{"compound": "MgFe2SiP", "space_group": "I4mm", "method": "r2SCAN meta-GGA", "atomic volume [Å³/atom]": 13.2}
{"compound": "TiClI3", "space_group": "P63mc", "method": "optB88-vdW", "atomic volume [Å³/atom]": 40.0}
{"compound": "HfSc2Ru3 intermetallic", "space_group": "P4/mmm", "method": "MS1", "atomic volume [Å³/atom]": 16.5}
{"compound": "ordered In0.5Ga0.5N", "space_group": "I-42d", "method": "MS1", "atomic volume [Å³/atom]": 13.4}
{"compound": "Nb3TiRh2 intermetallic", "space_group": "P4mm", "method": "MS-B86bl", "atomic volume [Å³/atom]": 16.3}
{"compound": "MgCd3S3Se", "space_group": "P3m1", "system": "at 4 GPa", "method": "DFT-LDA", "atomic volume [Å³/atom]": 22.8}
{"compound": "lanthanum indium oxide (La4In2O)", "space_group": "I4/mmm", "method": "r2SCAN meta-GGA", "atomic volume [Å³/atom]": 30.3}
{"compound": "Ba2SrSc", "space_group": "F-43m", "method": "LAK", "atomic volume [Å³/atom]": 49.5}
{"compound": "strontium scandium oxide (Sr3Sc2O6)", "space_group": "I4/mmm", "system": "+2.4% biaxial strain in the (001) plane", "method": "r2SCAN+rVV10", "atomic volume [Å³/atom]": 15.3}
{"compound": "Hf2SnSSe5", "space_group": "Cm", "method": "rVV10", "atomic volume [Å³/atom]": 26.0}
{"compound": "BiCu2Sn4 intermetallic", "space_group": "R-3m", "method": "r2SCAN meta-GGA", "atomic volume [Å³/atom]": 24.0}
{"compound": "calcium hafnium sulfide (Ca6HfS8)", "space_group": "Fm-3m", "method": "DFT (PBEsol)", "atomic volume [Å³/atom]": 23.3}
{"compound": "lanthanum vanadium nickel oxide (La2VNiO6)", "space_group": "R-3", "method": "HISS", "remark": "not the ground state", "atomic volume [Å³/atom]": 11.7}
{"compound": "PtAl7 intermetallic", "space_group": "P2/m", "method": "EAM (force field)", "atomic volume [Å³/atom]": 15.9}
{"compound": "Mo2S3Se", "space_group": "Pm", "method": "vdW-DF3-opt1", "atomic volume [Å³/atom]": 18.2}
{"compound": "yttrium indium aluminum nitride (YIn2AlN4)", "space_group": "Cmmm", "method": "r2SCAN meta-GGA", "atomic volume [Å³/atom]": 12.0}
{"compound": "F", "space_group": "R-3m", "method": "HSE06+D3", "remark": "doubtful: two programs disagree under rVV10", "atomic volume [Å³/atom]": 15.8}
{"compound": "niobium tungsten vanadium carbide (NbWVC3)", "space_group": "Cm", "method": "DFT (PBEsol)", "atomic volume [Å³/atom]": 10.3}
{"compound": "NiGaAs", "space_group": "F-43m", "method": "OFR2", "atomic volume [Å³/atom]": 15.1}
{"compound": "aluminum indium tungsten oxide (AlInW2O8)", "space_group": "P-3m1", "method": "DFT (PBEsol)", "atomic volume [Å³/atom]": 16.2}
{"compound": "barium sulfide (BaS3)", "space_group": "P-421m", "method": "MACE-MPA-0 (machine-learned potential)", "atomic volume [Å³/atom]": 26.5, "observed": "BaS3 (P21212): volume 24.16 Å³/atom (diffraction)"}
{"compound": "Li3Ta2BiO9", "space_group": "P-3m1", "method": "SCAN+rVV10", "atomic volume [Å³/atom]": 12.6}
{"compound": "ScZrAl4 intermetallic", "space_group": "F-43m", "method": "r2SCAN+SOC", "atomic volume [Å³/atom]": 17.7}
{"compound": "2H-AlN", "system": "-1.2% biaxial strain in the (10-10) plane", "method": "DFT (PBEsol)", "atomic volume [Å³/atom]": 10.3, "observed": "unstrained AlN (P63mc): volume 10.43 Å³/atom (diffraction)"}